{"formula": "NbCo2Pt", "sg": "P4/mmm", "xc": "PBEsol", "magnetic moment per atom [Bohr magnetons per atom]": 0.18}
{"formula": "Nb₂MoWS₈", "case": "isolated sheet", "xc": "GFN1-xTB (tight binding)", "calculated band-gap energy [eV]": 0.00}
{"formula": "BaTi3O6", "sg": "P4/mmm", "xc": "LDA", "magnetic moment per atom [Bohr magnetons per atom]": 0.16}
{"formula": "tetragonal lead selenide", "sg": "I4/mmm", "xc": "GFN1-xTB (tight binding)", "ΔE relative to the B1 phase [meV per atom]": 1.66}
{"formula": "rhombohedral ZrSn₃S₈", "sg": "R3̄m", "xc": "PBE", "harmonic mean of the directional hole effective masses [m₀]": 0.986, "G_VRH [GPa]": 22.56, "polycrystalline Young's modulus (Hill) [GPa]": 56.10, "elastic stiffness c11 [GPa]": 71.41, "elastic stiffness c12 [GPa]": 21.01}
{"formula": "rhombohedral Sc₄C₃", "sg": "R3̄m", "xc": "PET-MAD-S 1.6 (machine-learned potential)", "G_VRH [GPa]": 55.79, "polycrystalline Young's modulus (Hill) [GPa]": 143.9, "elastic stiffness c11 [GPa]": 177.1, "elastic stiffness c12 [GPa]": 87.49, "elastic stiffness c13 [GPa]": 76.20, "elastic stiffness c33 [GPa]": 194.1}
{"formula": "antifluorite sodium sulfide", "sg": "Fm3̄m", "case": "-0.5% biaxial strain in the (001) plane", "xc": "PBE+D3(BJ)", "E_strain [meV per atom]": 0.305, "mean in-plane stress (negative in compression) [GPa]": -0.326}
{"formula": "trigonal V₂Pt₃SSe₉", "sg": "P3m1", "xc": "LDA", "magnetic moment per atom [Bohr magnetons per atom]": 0.16}
{"formula": "GeSnF₂I₂", "case": "isolated sheet", "xc": "HSE06", "calculated minimum direct energy gap [eV]": 2.848}
{"formula": "trigonal yttrium scandate", "sg": "P3m1", "xc": "HSE06", "calculated minimum direct energy gap [eV]": 5.750}
{"formula": "orthorhombic ordered Ga₀.₇₅Al₀.₂₅P", "sg": "Amm2", "case": "at 4.5 GPa", "xc": "PBEsol", "harmonic mean of the directional hole effective masses [m₀]": 0.250}
{"formula": "beta-FeB", "sg": "Pnma", "case": "-1.6% biaxial strain in the (001) plane", "xc": "PBEsol", "largest B–ligand distance in the first coordination shell [Å]": 1.778, "εzz (z normal to the (001) plane) [%]": 1.369}
{"formula": "β-copper gallium oxide", "case": "-0.5% biaxial strain in the (100) plane", "xc": "PBEsol", "remark": "without LO-TO splitting", "maximum zone-center phonon frequency (no LO-TO splitting) [cm⁻¹]": 681, "experimental value": "unstrained CuGaO2 (rhombohedral delafossite, R-3m): highest zone-centre phonon = 729 cm⁻¹ (Raman spectroscopy)"}
{"formula": "trigonal In₃GaSe₃S", "sg": "P3m1", "case": "+1.5% biaxial strain in the (0001) plane", "xc": "r2SCAN+rVV10", "harmonic mean of the directional hole effective masses [m₀]": 0.206, "E_strain [meV per atom]": 3.594, "mean in-plane stress (negative in compression) [GPa]": 1.363}
{"formula": "corundum-type indium oxide", "xc": "PBE0@PBE", "calculated minimum direct energy gap [eV]": 3.410, "experimental value": "In2O3 (cubic, Ia-3): band gap = 2.8 eV (direct)"}
{"formula": "trigonal ordered Ga₀.₅Al₀.₅N", "sg": "P3m1", "case": "+0.5% biaxial strain in the (0001) plane", "xc": "revTPSS", "remark": "doubtful: it includes the strain energy of another functional's geometry", "E_strain [meV per atom]": -0.330}